Simulation summary

Within DFT (r2SCAN), Pt4Pd2GeSi2 (space group Immm) (+1.5% uniaxial strain along [010]) is found to have a DOS near E_F (about ±0.2 eV) of 0.293 states/eV per atom, a total energy per atom referenced to zero strain of 1.416 meV/atom and a uniaxial stress σ (positive in tension) of 1.921 GPa.
Within DFT (PBEsol), Li3As (space group P63/mmc) is found to have a calculated energy band gap of 0.54 eV.
Ag2B (space group P42/mnm) was studied in PET-MAD-S 1.6 (machine-learned potential), where its softest optical mode frequency at q = 0 (negative if unstable) equals 29.10 1/cm.
Within DFT (PBEsol), HfTi3O8 (space group P2) is found to have a formation energy per atom of -3.27 eV atom⁻¹.
Within GW (G0W0@LDA), InS (space group C2/m) is found to have a calculated lowest direct bandgap of 1.969 eV. In experiments on InS (orthorhombic, Pnnm), the smallest direct gap is 2.58 eV (single crystal, 10 K, optical absorption).
Within PET-OMat-S (machine-learned potential), RuCoAl2 (space group Fm-3m) (remark: without LO-TO splitting) is found to have a top zone-centre optical mode of 340 1/cm.
Within DFT (PBEsol), TlAlSSe (space group R3m) is found to have an atomic volume of 21.8 A^3/atom.
Within RPBE, a 2D form of MoWS4 (+4.5% uniaxial strain in its plane, at right angles to a shortest lattice vector) is found to have a hole effective mass m_h* harmonically averaged over directions of 1.815 m_0, a total energy per atom referenced to zero strain of 21.05 meV/atom and a uniaxial stress (tension positive) of 4.946 N/m.